Simulation summary

optB88-vdW gives the (10-10) surface plane of MgYRh intermetallic in P-62m, No. 189 (12.5 Å film) a vacuum work function of 3.2 eV.
DFT (r2SCAN) predicts that the (0001) surface plane of Au2In3 intermetallic in P63/mmc, No. 194 (13.2 Å film) has a vacuum work function of 3.8 eV.
DFT (r2SCAN) predicts that the (110) surface plane of gold silicide (Au4Si) in I-42m, No. 121 (8.0 Å film) (remark: doubtful) has a vacuum work function of 4.5 eV.
hybrid DFT (HSE06) predicts that a (10-10) film of MgRh2 (about 13 Å thick) has a vacuum work function of 3.9 eV.
hybrid DFT (HSE06) predicts that a (110) film of GaAlGe (about 11 Å thick (on the ordered crystal's own axes)) has a vacuum work function of 4.3 eV.
HISS predicts that the (100) surface plane of BaMgAu2Zn intermetallic in I-4m2, No. 119 (6.5 Å film) has a vacuum work function of 3.3 eV.
DFT (r2SCAN) predicts that a (100)-oriented film of SrAu2Al2 intermetallic (about 9 Å thick (on the ordered crystal's own axes), with In for the outermost Al) has a vacuum work function of 3.9 eV.
DFT-PBEsol gives a pyrite PdSe2(010) slab (6.0 Å film) (remark: doubtful) a vacuum work function of 5.1 eV. Experiment gives PdSe2 (puckered pentagonal layered, Pbca) a work function of 4.88 eV (film, 20 layers, Kelvin probe force microscopy).
r2SCAN+SOC gives the (100) surface plane of copper germanide (Cu8Ge) in I4/mmm, No. 139 (11.4 Å film) a vacuum work function of 4.4 eV.
DFT (LDA) gives the (101) surface of NiAlNO in P4/nmm (12.5 Å film) a vacuum work function of 4.5 eV.
hybrid DFT (HSE06) predicts that the (11-20) surface plane of Ir3Zn intermetallic in P-6m2, No. 187 (5.4 Å film) has a vacuum work function of 4.8 eV.
HSE12s+SOC predicts that an ordered IrIn0.5Ga0.5(110) slab in P4/mmm, No. 123 (12.6 Å film) has a vacuum work function of 4.8 eV.
DFT-PBEsol gives the (11-20) surface of MgYPt4Al2 in R-3m (6.4 Å film) a vacuum work function of 4.3 eV.
DFT (LDA) predicts that the (010) surface plane of MgCoGa2 intermetallic in P21/c, No. 14 (7.1 Å film) has a vacuum work function of 4.7 eV.
rVV10 gives a two-dimensional (2D) nanosheet of SiTe in P-3m1, No. 164 (2 layers) (remark: doubtful) a vacuum work function of 4.0 eV.
DFT-PBEsol predicts that a (101) film of BaRu2As2 (about 8 Å thick (on the ordered crystal's own axes)) has a vacuum work function of 4.2 eV.
DFT (r2SCAN) predicts that the (100) surface of Ti6RhCu in I4/mmm (4.3 Å film) has a vacuum work function of 4.0 eV.
optB88-vdW predicts that a (110)-oriented film of strontium palladium germanide (Sr3Pd2Ge4) (about 8 Å thick (on the ordered crystal's own axes), with Cu for the outermost Pd) has a vacuum work function of 3.6 eV.
optB88-vdW gives the (10-10) surface of La3NiIn3Ge2 in P-62m (19.4 Å film) a vacuum work function of 2.7 eV.
DFT (LDA) predicts that the (100) surface of Nb4Ru5Ni in C2/m (13.4 Å film) has a vacuum work function of 3.6 eV.
r2SCAN+rVV10 gives the (001) surface plane of scandium iron carbide (Sc2FeC2) in C2/m, No. 12 (10.8 Å film) a vacuum work function of 3.1 eV.
DFT (LDA) gives the (110) surface plane of TiNi4 intermetallic in I4/m, No. 87 (15.9 Å film) a vacuum work function of 4.8 eV.
DFT (r2SCAN) predicts that the (110) surface of PdSn in Pnma (5.0 Å film) has a vacuum work function of 4.6 eV.
hybrid DFT (HSE06) gives a (110) film of MgHfZrAg (about 9 Å thick, with Li for the outermost Ag) a vacuum work function of 3.7 eV.